DFT results

La<sub>4</sub>Co<sub>3</sub>GeC<sub>3</sub> [Pm-3n, No. 223] by DFT-r2SCAN => volume per atom 19 A^3/atom
intermetallic MgPdBi<sub>2</sub> [Pm, No. 6] by r²SCAN+rVV10 => volume per atom 25 A^3/atom
intermetallic MoNi<sub>2</sub>Cu [Pmmn, No. 59] by DFT-r2SCAN => D<sub>calc</sub> 9.66 g/cc, signed distance to the hull of all other phases (positive above) 11 meV per atom, cohesive energy 4.73 eV atom⁻¹, density of states at the Fermi energy 0.59 per eV per atom
magnesium cobalt oxide Mg<sub>2</sub>CoO<sub>4</sub> [Cmmm, No. 65] by r²SCAN+U => volume per atom 10 A^3/atom
chromium manganese carbide CrMn<sub>4</sub>C<sub>3</sub> [Cmcm, No. 63] by DFT-PBEsol => bulk modulus B<sub>0</sub> 213 GPa
intermetallic Sc<sub>3</sub>Ag [Imma, No. 74], temperature: melting, phases: both by ab initio molecular dynamics (r²SCAN, at a learned potential's melting point) => volume of the solid at the calculated melting point from ab initio molecular dynamics 23.03 A^3/atom
Ba<sub>2</sub>Sb<sub>2</sub>Te<sub>5</sub> [P2<sub>1</sub>/c, No. 14] by DFT-r2SCAN => bulk modulus B<sub>0</sub> 19 GPa
iron oxide Fe<sub>11</sub>O<sub>16</sub> [R-3m, No. 166] by r²SCAN+U => largest site-resolved magnetic moment 3.96 Bohr magnetons, J<sub>s</sub> 1.01 T, energetic preference for ferromagnetism over the lowest-lying alternative ordering -142 meV per magnetic atom
Ba11Fe6O8(AsO3)2(AsO4)6 [R-3m] by r²SCAN+U => noncollinear (NCL) energy gain ΔE vs. the lowest collinear (CL) state 25.0 meV per magnetic atom, stabilisation energy of non-collinear magnetic order at fixed crystal structure 30.5 meV per magnetic atom, energy gain of the lowest magnetic state found (collinear or noncollinear) over the trial's own order 25.0 meV per magnetic atom, stabilization energy of the lowest collinear or noncollinear state relative to the ferromagnet 260 meV per magnetic atom
bismuth tungsten telluride Bi<sub>2</sub>WTe<sub>5</sub> [P-1, No. 2] by r²SCAN+rVV10 => volume per atom 32 A^3/atom
ordered Hf<sub>0.5</sub>Ti<sub>0.5</sub>F<sub>3</sub> [Fm-3m, No. 225] by r²SCAN+U => calculated VBM–CBM gap 1.9 eV
intermetallic Nb<sub>3</sub>V<sub>2</sub>Mn<sub>7</sub> [P4/mmm, No. 123] by DFT-r2SCAN => modulus of rigidity (G) 70 GPa, elastic modulus (E) 174 GPa
bismuth indium niobium telluride BiInNbTe<sub>5</sub> [P1, No. 1] by r²SCAN+rVV10 => heat of formation -0.4 eV atom⁻¹
Ge<sub>2</sub>ON<sub>2</sub> [P-1, No. 2] by DFT-r2SCAN => net spin moment 0.0 Bohr magnetons per atom
Sn2PO4 [P-3] by r²SCAN+rVV10 => volume per atom 21 A^3/atom
C<sub>2</sub>N<sub>2</sub>Se<sub>2</sub> [P2<sub>1</sub>2<sub>1</sub>2<sub>1</sub>, No. 19] by DFT-HSE06 => calculated lowest direct bandgap 3.53 eV
intermetallic Cs<sub>2</sub>Au<sub>3</sub>SnBi [R3m, No. 160] by DFT-r2SCAN => D<sub>calc</sub> 7.30 g/cc, signed distance to the hull of all other phases (positive above) 110 meV per atom, cohesive energy 2.73 eV atom⁻¹, density of states at the Fermi energy 0.25 per eV per atom
SrCuSb<sub>2</sub>O<sub>5</sub> [P1, No. 1] by DFT-r2SCAN => heat of formation -1.6 eV atom⁻¹
Sc<sub>3</sub>Zr<sub>2</sub>Co<sub>4</sub>Pd<sub>6</sub>Al<sub>5</sub> [I-4m2, No. 119] by DFT-r2SCAN => net spin moment 0.0 Bohr magnetons per atom
Ta<sub>2</sub>O<sub>4</sub>(CO<sub>3</sub>) [P2<sub>1</sub>/c, No. 14] by DFT-r2SCAN => heat of formation -2.6 eV atom⁻¹
CsSrBSe<sub>3</sub> [P2<sub>1</sub>3, No. 198], NSP calculation by r²SCAN+rVV10 => D<sub>calc</sub> 3.55 g/cc, cohesive energy 4.12 eV atom⁻¹
Ta<sub>3</sub>BC<sub>2</sub> [Pmmn, No. 59] by DFT-r2SCAN => modulus of rigidity (G) 199.4 GPa, elastic modulus (E) 494 GPa
tetragonal InTe [I4/mcm, No. 140] by r²SCAN+rVV10 => modulus of rigidity (G) 16 GPa, elastic modulus (E) 39 GPa
iron zinc arsenide Fe<sub>3</sub>Zn<sub>3</sub>As<sub>4</sub> [C2/m, No. 12] by r²SCAN+rVV10 => net spin moment 0.0 Bohr magnetons per atom
Cu2CoSbO5 [C2/m] by r²SCAN+U+rVV10 => largest site-resolved magnetic moment 2.55 Bohr magnetons, J<sub>s</sub> 0.00 T, energetic preference for ferromagnetism over the lowest-lying alternative ordering -12 meV per magnetic atom
K<sub>2</sub>Ba<sub>2</sub>Cu<sub>5</sub>Ti<sub>5</sub>F<sub>36</sub> [P-1, No. 2] by r²SCAN+U => heat of formation -3.1 eV atom⁻¹
LiPbMnTa<sub>2</sub>S<sub>5</sub> [P3m1, No. 156] by DFT-r2SCAN => volume per atom 19 A^3/atom
indium tungsten oxide In<sub>2</sub>W<sub>2</sub>O<sub>5</sub> [C2/m, No. 12] by DFT-r2SCAN => net spin moment 0.0 Bohr magnetons per atom
intermetallic Ti<sub>2</sub>Mn<sub>3</sub>CoGa<sub>2</sub> [Pn-3m, No. 224] by DFT-r2SCAN => bulk modulus B<sub>0</sub> 86 GPa
Fe7CoRh6 [R-3], (11-20) surface by DFT-r2SCAN => electron work function 4.4 eV
P<sub>3</sub>N<sub>5</sub> [Pnnm, No. 58] by DFT-r2SCAN => volume per atom 9 A^3/atom [measured: P3N5 (Imm2): volume 9.25 Å³/atom (diffraction)]
K3Mn5Al2Ge2O18 [P1] by DFT-r2SCAN => largest site-resolved magnetic moment 3.17 Bohr magnetons, J<sub>s</sub> 0.00 T, energetic preference for ferromagnetism over the lowest-lying alternative ordering -21 meV per magnetic atom